GaAlNP (Pmm2) by SevenNet-0 (machine-learned potential) -> elastic Debye temperature 412.4 K
Mo2S3Se (P3m1), uniaxially strained by +1% along [11-20] by HSE06@PBE -> calculated band gap 1.16 eV [experiment: Mo2S3Se (alloy, P63/mmc): optical gap = 1.79 eV (1 layer, photoluminescence)]
Lu (Fm-3m) by DFT (PBEsol) (remark: doubtful) -> mean distance to the nearest neighbour 3.390 Å, mean distance from the Lu site to its 12 nearest neighbours 3.390 Å
InTe (P63/mmc), uniaxially strained by -0.75% along [11-20] by r²SCAN+rVV10 (remark: without LO-TO splitting) -> top optical phonon 207 cm⁻¹
Fe6CoPt (P4/mmm), +1.6% (100) biaxial strain, out-of-plane dimension fixed by DFT (PBEsol) -> mean distance to the nearest neighbour 2.474 Å, shortest distance from Pt to its first shell of neighbours 2.545 Å, longest distance from Pt to its first shell of neighbours 2.566 Å
cubic ZnS by PW91 -> calculated smallest direct gap 2.179 eV [experiment: band gap = 3.7 eV (zincblende, 300 K)]
monoclinic CoGe, -2.4% (001) biaxial strain, out-of-plane dimension fixed by DFT (PBEsol) (remark: doubtful) -> energy relative to the unstrained cell 20.34 meV/atom
Sb2AlAs3 (P3m1) by DFT-LDA -> volume 28.0 Å³ per atom
Al2Pb (I4/mmm) by PET-OMAD-S (machine-learned potential) (remark: doubtful: it relaxed to a cell whose proportions differ from the given one's by over 8%) -> shear modulus (Hill average) 10.58 GPa, Young's modulus (Hill average) 29.83 GPa, elastic constant C11 72.87 GPa, elastic constant C12 45.16 GPa, elastic constant C13 47.51 GPa, elastic constant C33 66.90 GPa
YAlN2 (R-3m) by DFT (PBEsol) -> elastic Debye temperature 645.9 K
Ac2ZnHg (Fm-3m) by DFT-LDA -> energy of formation -0.38 eV per atom
TiCrSb (P-62m) by DFT (PBE) -> density of states within about 0.2 eV of the Fermi level 0.884 states/eV per atom, spin polarisation near the Fermi level -7.29 %, largest spin moment on one atom 2.216 μB